Calculated properties

## trigonal ferric iodide (space group No. 162)
rVV10 results
maximum site-projected spin moment: 0.901 Bohr magnetons

## orthorhombic In2O2ClBr (space group No. 25)
DFT-LDA results
remark: doubtful: it includes the strain energy of another functional's geometry
heat of formation: -1.60 eV atom⁻¹

## Co (space group Fm-3m)
r2SCAN meta-GGA results
electronic density of states near the Fermi level (within about 0.2 eV): 0.644 states/eV per atom
mean Fermi speed: 5.449 10⁵ m/s
spin polarization near the Fermi level: -60.64 %
maximum site-projected spin moment: 1.914 Bohr magnetons
total energy with respect to the Pm-3n structure: -89.28 meV/atom
lab value: Co (cubic close-packed (fcc), nanocrystalline, Fm-3m): ordered moment 1.8 μB (film, 21.6 nm, for Co, 300 K, SQUID magnetometry)

## tetragonal RhMn3Ti4 (space group No. 123), -4.5% uniaxial strain along [110]
DFT-LDA results
electronic density of states near the Fermi level (within about 0.2 eV): 0.840 states/eV per atom

## orthorhombic Bi2SnSe2Te2 (space group No. 44)
r2SCAN meta-GGA results
calculated density: 6.828 g/cc
nearest-neighbor distance averaged over all atoms: 2.840 Å
a: 6.067 Å
cell length b: 6.158 Å
lattice constant c: 12.36 Å
average distance from the Bi site to its first coordination shell: 3.017 Å

## trigonal Zr2NbCr3N6 (space group No. 156)
DFT (PBEsol) results
magnetic moment: 0.58 Bohr magnetons per atom

## Bi2VAsO8 (space group I-4)
TASK results
strong optical absorption onset E_onset at 10 μm⁻¹: 3.201 eV
reflectance R at λ = 589 nm: 16.57 %
refractive index n (λ = 589 nm): 2.373
imaginary refractive index (589 nm): 0.000
refractive index n (λ = 193 nm): 2.409
imaginary refractive index (193 nm): 1.020

## rhombohedral Pd3Rh2 (space group No. 166), at 6 GPa
WC results
electronic density of states near the Fermi level (within about 0.2 eV): 1.702 states/eV per atom

## Ti3ZrBi2P2 (space group P-6m2)
DFT (PBEsol) results
mean atomic volume: 19.0 Å3/atom

## TiNi3SiGe (space group P-6m2)
PET-OMat-S (machine-learned potential) results
minimum optical phonon frequency ω_min at the Γ point (imaginary modes negative): -147.9 1/cm

## tetragonal CClN (space group No. 107)
MACE-MPA-0+D3(BJ) (machine-learned potential) results
heat of formation: 0.19 eV atom⁻¹

## monoclinic LiH3NBr (space group No. 4), on the lattice of LiH3NI
DFT-LDA results
harmonic mean of the directional hole effective masses: 1.916 m0